Mn2MgLiTe4 (I-4) | GGA-PBE | formation energy -0.41 eV per atom
YFe4Rh2 (P42/mnm) | r²SCAN | formation energy -0.21 eV per atom
Cs2Te (P63/mmc) | r2SCAN+rVV10 | formation energy -1.25 eV per atom [lab value: Cs2Te (Pnma): formation enthalpy = -1.254 eV per atom (at 298.15 K, by solution calorimetry)]
ZnPd2Zr (Fm-3m) | GGA-PBE | formation energy -0.65 eV per atom
CaSc2HfO6 (P21) | r²SCAN | formation energy -3.67 eV per atom
MoGa2PtO6 (Cmmm) | HSE | formation energy -1.48 eV per atom
CrYN2 (R-3m) | r2SCAN+rVV10 | formation energy -1.38 eV per atom
RbRa2Ta3O10 (Amm2) | r2SCANh | formation energy -3.10 eV per atom
Pt3BaGe (P4/nmm) | r²SCAN | formation energy -0.71 eV per atom
Ga2EuTe4 (Cccm) | r²SCAN | formation energy -0.86 eV per atom
Sn2Rh3Sr (P6/mmm) | r²SCAN | formation energy -0.60 eV per atom
Li2SiP2 (I-42d) | r²SCAN | formation energy -0.58 eV per atom
Ca2ZrF8 (I-42m) | r²SCAN | formation energy -4.15 eV per atom
CoMoO6H6 (P1) | r2SCAN+U+rVV10 | formation energy -1.27 eV per atom
Au3Cs3Sb2 (R-3m) | r²SCAN | formation energy -0.58 eV per atom
Au2CuKS2 (C2/c) | r²SCAN | formation energy -0.54 eV per atom